Formula  Space group  Case  Functional  Remark  Result  experimental value
ordered GeTe0.5S1.5  C2  uniaxial [010] strain of -0.5%  r²SCAN  -  onset of strong absorption (10 per μm) 2.481 eV; reflectance at 589 nm 25.95 %; refractive index at 589 nm 3.077; extinction coefficient at 589 nm 0.018; refractive index at 193 nm 1.979; extinction coefficient at 193 nm 1.551  -
Ni2Co7  Immm  +2% equibiaxial strain in (100), other strain components zero  GGA-PBEsol  -  net moment 1.43 μB/atom  -
CrV2WN4  P-6m2  uniaxial [0001] strain of -1.5%  r²SCAN  -  density of states within about 0.2 eV of the Fermi level 0.533 states/eV per atom; energy relative to the unstrained cell 5.179 meV/atom; uniaxial stress, positive in tension -12.33 GPa  -
MnRuPt6  Fm-3m  -  GGA-PBEsol  -  calculated band gap 0.00 eV  -
ScNiCuAl  P-3m1  -  TM  -  density of states within about 0.2 eV of the Fermi level 0.604 states/eV per atom  -
ordered Mg0.5Zn0.5GeO2  Pmm2  -  HSE06+D3(BJ)  -  calculated smallest direct gap 1.346 eV  -
Ag2CdSiO4  I-4  -  MACE-MPA-0 (machine-learned potential)  -  energy of formation -1.41 eV/atom  -
Ti4NbW3Cu4  P-1  -  r²SCAN  -  energy of formation -0.11 eV/atom  -
C17H10FN3O2  P-1  4.5 GPa  PET-OMat-S+D3(BJ) (machine-learned potential)  without LO-TO splitting  top optical phonon 3267 cm-1  -
ordered Sc0.5In0.5BN2  P4/mmm  -  GGA-PBEsol  without LO-TO splitting  top optical phonon 747 cm-1  -
Ga4BN4Sb  R3m  -  MACE-MPA-0 (machine-learned potential)  -  volume 13.4 Å³/atom  -
CsLiCdSe2  C2  -  r²SCAN  -  volume 28.8 Å³/atom  -
Sc2TaMn3  P4/mmm  -  MACE-MPA-0 (machine-learned potential)  -  shear modulus (Hill average) 52.94 GPa; Young's modulus (Hill average) 128.5 GPa; elastic constant C11 166.1 GPa; elastic constant C12 39.69 GPa; elastic constant C13 37.49 GPa; elastic constant C33 118.8 GPa  -
ordered Sr0.25Ca0.75Po  Pm-3m  -  GGA-PBEsol  -  mean electron mass 0.33 m_e  -
Cs2PbTe2  Ibam  (001) in-plane biaxial strain of -1.2%  B1WC  -  calculated smallest direct gap 2.317 eV  -
ordered Mg0.5Cd0.5S  Amm2  -  r²SCAN  -  volume 25.2 Å³/atom  -
corundum-type V2O3  R-3c  -  r²SCAN  -  volume 10.1 Å³/atom  volume = 9.86 Å³/atom (diffraction)
Hf3Ge2  P4/mbm  5 GPa  r²SCAN  -  change in volume -3.292 %  -
ordered ScHf0.5Zr1.5Zn3  I4mm  -  r²SCAN  -  density of states within about 0.4 eV of the Fermi level 0.651 states/eV per atom  -
CdClI  P21/m  -  rev-vdW-DF2  -  lattice constant a 6.702 Å; lattice constant b 4.102 Å; lattice constant c 6.938 Å; density 4.806 g/cm³; mean distance to the nearest neighbour 2.758 Å; β of the conventional cell 95.54 °  -
Rb3NbO4  I-42m  +4.5% biaxial strain in the (100) plane  HSE06  doubtful  hole mass (harmonic mean over directions) 4.048 m_e  -
Ti4CoHg3  P4/mmm  -  HSE06  -  net moment 0.67 μB/atom  -
MgCdScN  R3m  -  GGA-PBEsol  -  density of states within about 0.4 eV of the Fermi level 0.581 states/eV per atom; shear modulus (Hill average) 28.98 GPa; Young's modulus (Hill average) 76.72 GPa; highest zone-centre vibration of the computed cell 537.7 cm⁻¹; energy relative to the P2/m order -176.6 meV/atom; Poisson's ratio (Hill average) 0.324  -
PtCo3Ni  R3m  -  EAM (force field)  -  elastic constant C44 53.80 GPa; Poisson's ratio (Hill average) 0.356; longitudinal speed of sound in a polycrystal 4.629 km/s; transverse speed of sound in a polycrystal 2.186 km/s; elastic Debye temperature 321.3 K  -